When NaSr<sub>2</sub>InI<sub>5</sub>Br (P1) is calculated with DFT (PBEsol), the incompressibility is 16 GPa.
When FeGe2 (I4/mcm) (at 9 GPa) is calculated with AM05, the DOS within ~0.2 eV of E<sub>F</sub> is 0.492 states/eV per atom, the DOS spin polarization near E<sub>F</sub> is -30.14 % and the largest on-site spin moment is 1.143 Bohr magnetons. In experiments on FeGe2 (I4/mcm) at ambient pressure, the ordered moment is 1 μB (for Fe, 4.2 K, approximate).
We ran HSE12s on YTi<sub>2</sub>Al<sub>4</sub> (I4/mmm) and found that its computed energy band gap is 0.00 eV.
When Sc4CS2 (Cmmm) is calculated with DFT (PBEsol), the bulk resistivity at room temperature is 25.9 μΩ cm.
We ran DFT (PBEsol) on MgCa<sub>4</sub>O<sub>5</sub> (I4/m) and found that its lowest ω<sub>opt</sub>(Γ) (< 0 if imaginary) is -57.30 cm⁻¹.
When double perovskite NaLa<sub>2</sub>TaO<sub>6</sub> (-2.4% biaxial strain in the (010) plane, other dimensions held) is calculated with DFT (r2SCAN), the static dielectric constant is 22.2.
When ZrAu (P4/nmm) is calculated with DFT (r2SCAN), the DOS within ~0.2 eV of E<sub>F</sub> is 0.505 states/eV per atom, the average band velocity magnitude at E<sub>F</sub> is 4.912 10⁵ m/s, the direction-averaged Drude plasma frequency is 4.488 eV, the basal-plane Drude plasma energy ħω_p is 4.709 eV, the ω<sub>p</sub> ∥ c is 4.009 eV and the orientationally averaged ρλ figure of merit is 13.60 10⁻¹⁶ Ω m².
We ran DFT (PBEsol) on Ta<sub>2</sub>V<sub>2</sub>Si<sub>4</sub>SbP<sub>3</sub> (I4mm) and found that its incompressibility is 170 GPa.
We ran DFT (r2SCAN) on Na<sub>2</sub>AgAsS<sub>4</sub> (I-4) and found that its static dielectric constant is 15.9.
We ran DFT (r2SCAN) on Ge (P-62m) and found that its ρ<sub>calc</sub> is 6.397 g/cc, its average nearest-neighbour interatomic distance is 2.868 Å, its length of lattice vector a is 8.105 Å, its c-axis length is 2.983 Å and its Ge-site bond distance averaged over the first neighbor shell is 2.994 Å. In the lab, Ge (diamond, Fd-3m) shows a density of 5.35 g/cm³ (293 K).
We ran DFT (r2SCAN) on BeZnS<sub>2</sub> (Pmc2<sub>1</sub>) and found that its lowest ω<sub>opt</sub>(Γ) (< 0 if imaginary) is 83.17 cm⁻¹, its lattice thermal conductivity at 300 K, averaged over x, y and z is 22.69 W/m-K and its orientation-averaged phonon thermal conductivity at 300 K for isotopically pure material is 24.13 W/m-K.
When La<sub>3</sub>ZnN (P4/mmm) is calculated with DFT (PBEsol), the length of lattice vector a is 3.777 Å, the c-axis length is 8.201 Å, the ρ<sub>calc</sub> is 7.042 g/cc, the average nearest-neighbour interatomic distance is 2.593 Å and the average bond length from Zn to its 8 closest atoms is 3.182 Å.
When Ca2Ir3As (R-3m) is calculated with DFT (r2SCAN) (remark: without LO-TO splitting), the highest optical phonon frequency at Γ is 258 cm⁻¹.
We ran BEEF-vdW on SiC (Cmmm) (at 9 GPa) and found that its cell volume per atom is 13.6 Å^3/atom. Experiment gives SiC (R3m) at ambient pressure a volume of 10.33 Å³/atom (diffraction).
When Al (R-3m) is calculated with DFT-LDA, the cell volume per atom is 15.6 Å^3/atom. Measurements on Al (Fm-3m) find a volume of 16.60 Å³/atom (diffraction).
When Zr<sub>2</sub>Ni<sub>2</sub>Si (Immm) is calculated with DFT (r2SCAN), the total EPC strength λ is 0.708 and the electron mean free path at 300 K is 2.705 nm.